Calculated properties

Calculations on Cd6Te5S(11-22) surface [P3m1, No. 156] with r²SCAN+rVV10 yield an E_surf of 0.48 J/m².
Calculations on BeKSb [P63/mmc, No. 194] with the study of doping limits (r²SCAN, against HSE06's band edges) yield a Fermi-level limit for hole doping, measured upward from the top of the valence band of -0.54 eV and an n-type Fermi-level limit below EC of -0.27 eV.
Calculations on Lu2Be2SiO7 [P-421m] with an optimally tuned hybrid (PBE-based, with a spin-orbit correction) yield a calculated band gap indirectness (E_dir − Eg) from the optimally tuned hybrid of 0.00 eV.
With r²SCAN+rVV10, we obtain for GaNaO2 [R-3m, No. 166] a calculated smallest direct gap of 4.25 eV.
Calculations on the (110) surface of AgNi2O4 [P2/m] with DFT (r2SCAN) (remark: perhaps lowered by a distortion) yield an E_surf of 0.92 J/m².
With r²SCAN+U, we obtain for CoBiGeO5 [Pbam, No. 55] a theoretical density of 7.81 g/cm^3 and an E_hull (compound itself excluded from the hull) of 35 meV/atom.
Calculations on the (001) surface of Sc2AgZn [P4/mmm] with DFT (r2SCAN) yield an E_surf of 1.44 J/m².
Calculations on CsAsS6 [Pmn21, No. 31] (no spin) with r²SCAN+rVV10 yield a cell volume per atom of 28.6 Å³/atom.
With hybrid DFT (HSE06), we obtain for Zn2SnS4 [I-4] a net magnetic moment μ of 0.00 μ_B/atom.
With DFT (r2SCAN), we obtain for HgZr3C2Sb2 [R-3m, No. 166] a theoretical density of 7.45 g/cm^3, an E_hull (compound itself excluded from the hull) of 39 meV/atom, a cohesive energy (E_coh) of 5.43 eV per atom and an electronic density of states at the Fermi level N(EF) of 0.15 per eV per atom.
With hybrid DFT (HSE06), we obtain for TiAlLaBaO6 [P42/mmc, No. 131] a calculated smallest direct gap of 4.40 eV and a calculated band-gap energy (incl. SOC) of 4.39 eV.
With DFT (r2SCAN), we obtain for V5S9 [Pnma, No. 62] a formation energy per atom of -1.08 eV per atom.
Calculations on EuHf17C9N35F [P3m1, No. 156] with hybrid DFT (HSE06) yield a calculated band-gap energy of 1.50 eV.
With DFT (r2SCAN), we obtain for Ti3Pb2Sr2O10 [Imm2, No. 44] a cell volume per atom of 13.1 Å³/atom.
Calculations on AlInO3 [Pna21, No. 33] with DFT (r2SCAN) yield a theoretical density of 5.57 g/cm^3, an E_hull (compound itself excluded from the hull) of 79 meV/atom and a cohesive energy (E_coh) of 5.40 eV per atom.
With DFT (r2SCAN), we obtain for Au2Co3Ta4 [I4/mmm, No. 139] (remark: the magnetic order is undecided) a max. atomic moment of 1.67 Bohr magnetons, a μ_0M_s of 0.48 T, a magnitude of the spin polarization at the Fermi level of 1 % and an E(lowest non-FM order) − E(FM) of 0.0 meV per magnetic atom.
With DFT (r2SCAN), we obtain for Zr3KO2N2(0001) surface [P63/mmc, No. 194] an E_surf of 0.30 J/m².
With hybrid DFT (HSE06), we obtain for Nb2Sn2O7 [Pbcn, No. 60] a calculated band-gap energy of 2.87 eV. Experimentally, Nb2Sn2O7 (pyrochlore, cubic, Fd-3m) has a band gap of 2.22 eV (powder, UV-vis diffuse reflectance).
With hybrid DFT (HSE06), we obtain for KEuF4 [Pnma] a calculated band-gap energy of 4.96 eV.
With r²SCAN+rVV10, we obtain for Os2TaZr(211) surface [Fm-3m, No. 225] an E_surf of 2.70 J/m².
With DFT (LDA), we obtain for In2Ti4N3 [R-3m] a theoretical density of 6.81 g/cm^3, an E_hull (compound itself excluded from the hull) of 31 meV/atom and an electronic density of states at the Fermi level N(EF) of 0.39 per eV per atom.
With derived from HSE06, and from the study of self-trapping (r²SCAN+rVV10, with the carrier's self-interaction removed), we obtain for V3Ca3Sr2O13 [P-1, No. 2] a calculated Eg − STH level depth of 1.61 eV.
With DFT (r2SCAN), we obtain for Tc3Ge5 [Pnna] a cell volume per atom of 15.3 Å³/atom.
Calculations on Hf2Mg2C(0001) surface [P-3m1, No. 164] (slab: large) with BEEF-vdW, on RPBE's structures yield a ΔE_ads of H* (DFT, BEEF-vdW) of -0.39 eV.
Calculations on Cd6ZnS7HCl [Pmn21, No. 31] with DFT (r2SCAN) yield a shear modulus G of 14 GPa and an E of 36 GPa.
With DFT (r2SCAN), we obtain for Y5Ag2 [C2/c] a formation energy per atom of -0.15 eV per atom.
Calculations on BaSiP2 [I-42d] with hybrid DFT (HSE06) yield a calculated band-gap energy of 1.51 eV.
Calculations on VCr2BO6 [P-1, No. 2] with DFT (r2SCAN) yield a K0 of 212 GPa.
With hybrid DFT (HSE06), we obtain for Li4KCsSe2S [P4/nmm, No. 129] a formation energy per atom of -1.32 eV per atom.
Calculations on a neutral missing O atom in Ir3Rb2O8 [C2/m, No. 12] (O-rich) with DFT (r2SCAN) yield an E_f of 2.68 eV.
With r²SCAN+U, we obtain for La8Ni3CoO16 [Pmma] a shear modulus G of 50 GPa and an E of 133 GPa.
Calculations on a neutral Zn vacancy in Zn9P2Se6 [Imm2] with r²SCAN+rVV10 yield a M_tot(with vacancy) − M_tot(pristine) of 0.00 Bohr magnetons.